## VRuIrPt (Pmmm)
WC results
electronic density of states near the Fermi level (within about 0.2 eV): 0.549 states/eV per atom
⟨v_F⟩: 4.739 10⁵ m/s

## ZnCdTe2 (P-4m2, no. 115)
DD-r2SCANH results
theoretical bandgap: 1.90 eV

## Pb4Mg2TeSSe4 (C2/m, no. 12)
PET-MAD-S 1.6 (machine-learned potential) results
modulus of rigidity (Hill average): 21.69 GPa
VRH-averaged elastic modulus E: 57.08 GPa
Hill-averaged Poisson ratio: 0.316
longitudinal sound speed in the polycrystalline material: 3.408 km s⁻¹
speed of sound (shear waves, polycrystal): 1.768 km s⁻¹
θ_D from elastic constants: 196.4 K

## cubic perovskite CsMgCl3 (Pm-3m)
PBEsol+D3(BJ) results
volume per atom: 24.5 Å³ per atom

## BSe (Fmm2, no. 42)
rev-vdW-DF2 results
theoretical direct band gap: 2.949 eV

## Mg4ZnS5 (R3m)
GGA-PBEsol results
volume per atom: 21.9 Å³ per atom

## VAlNaO4 (I-4, no. 82)
HSE results
max. atomic spin moment m_s: 0.925 μB

## Nb10SnPb (C2/m), -2.25% uniaxial strain along [100]
DFT-LDA results
electronic density of states near the Fermi level (within about 0.4 eV): 0.817 states/eV per atom
energy relative to the unstrained structure: 4.028 meV atom⁻¹
uniaxial stress (tension positive): -3.286 GPa

## rutile NbO2, at a pressure of 2.5 GPa
r2SCAN+SOC results
electronic density of states near the Fermi level (within about 0.2 eV): 0.463 states/eV per atom

## HgSbO2F (P21/m, no. 11)
rVV10 results
average of the 4 shortest interatomic distances from the Hg site: 2.313 Å

## Hg3CdS3Se (R3m, no. 160)
r²SCAN results
E_form: -0.38 eV per atom

## Ru2RhAl3 (P4/mmm)
GGA-PBEsol results
lattice parameter a: 2.970 Å
unit-cell edge length c: 8.944 Å
density: 8.124 g cm⁻³
average distance from each atom to its closest neighbor: 2.566 Å

## AgCu3SnMg (R3m, no. 160)
r²SCAN results
remark: without LO-TO splitting
ω_max(Γ): 291 cm⁻¹

## IrKS2 (R3m, no. 160)
r²SCAN results
density: 6.062 g cm⁻³
average distance from each atom to its closest neighbor: 2.583 Å
lattice parameter a: 3.698 Å
unit-cell edge length c: 20.50 Å
average of the 16 shortest interatomic distances from the K site: 3.522 Å

## SnSrO3 (Cmcm, no. 63)
evGW@r2SCAN results
theoretical bandgap: 4.82 eV
lab value: SnSrO3 (Pnma): optical gap 3.88 eV (298 K, direct allowed, undoped sample, UV-visible absorption)

## HgCd2ZnSe4 (Pmm2, no. 25)
GGA-PBEsol results
incompressibility: 54 GPa

## Fe5Ga (Cmmm)
GGA-PBEsol results
electronic density of states near the Fermi level (within about 0.2 eV): 0.873 states/eV per atom
DOS spin polarization near E_F: -10.72 %
max. atomic spin moment m_s: 2.325 μB

## wurtzite InAs (P63mc, no. 186), +1% [11-20] uniaxial strain
DFT-LDA results
remark: without LO-TO splitting
ω_max(Γ): 219 cm⁻¹
lab value: InAs (P63mc): highest zone-centre phonon 217.2 cm⁻¹ (nanostructure, 78 K, Raman scattering)

## SbSI (C2/m, no. 12)
r2SCAN+D3(BJ) results
remark: without LO-TO splitting
ω_max(Γ): 322 cm⁻¹

## MgHgZnCdTe4 (Cm), -3% biaxial strain in the (010) plane, other dimensions held
r²SCAN results
remark: without LO-TO splitting
ω_max(Γ): 276 cm⁻¹

## RaCd2Sb2 (P-3m1)
PET-MAD-S 1.6 (machine-learned potential) results
volume per atom: 34.2 Å³ per atom

## TiTaMnNi (F-43m)
TPSS results
electronic density of states near the Fermi level (within about 0.2 eV): 1.126 states/eV per atom
⟨v_F⟩: 2.842 10⁵ m/s

## Ru2NbTi (P4/mmm, no. 123)
HSE12 results
volume per atom: 14.8 Å³ per atom

## TaSc2LiO6 (R3, no. 146), biaxial ε_∥ = +1.5%, (0001) plane
MACE-MPA-0 (machine-learned potential) results
frequency of the lowest Γ-point optical mode (negative values denote imaginary frequencies): 127.4 cm⁻¹

## SnCa3F2 (Cmcm, no. 63)
HSE results
theoretical bandgap: 1.48 eV

## Pb4BeSSe4 (R3m, no. 160)
r²SCAN results
density: 6.099 g cm⁻³
average distance from each atom to its closest neighbor: 2.648 Å
lattice parameter a: 3.959 Å
unit-cell edge length c: 71.36 Å
average of the 4 shortest interatomic distances from the Pb site: 2.995 Å

## Pt5GaP (P4/mmm)
r²SCAN results
frequency of the lowest Γ-point optical mode (negative values denote imaginary frequencies): 57.72 cm⁻¹

## La2Cu3Ge (Pmm2)
AM05 results
volume per atom: 20.8 Å³ per atom

## Bi2GaIn (P3m1, no. 156)
PET-MAD-S 1.6 (machine-learned potential) results
remark: without LO-TO splitting
ω_max(Γ): 184 cm⁻¹

## antifluorite Mg2Si
r2SCAN0 results
volume per atom: 20.9 Å³ per atom
lab value: volume 21.22 Å³/atom (diffraction)

## PbTe (P63/mmc, no. 194), +1.6% strain along [11-20], no Poisson relaxation
GFN1-xTB (tight binding) results
remark: without LO-TO splitting
ω_max(Γ): 159 cm⁻¹
lab value: unstrained PbTe (Fm-3m): highest zone-centre phonon 31.7 cm⁻¹ (a transverse optical mode, at 300 K)

## 2H-VTe2 (P63/mmc, no. 194)
HSE results
max. atomic spin moment m_s: 1.459 μB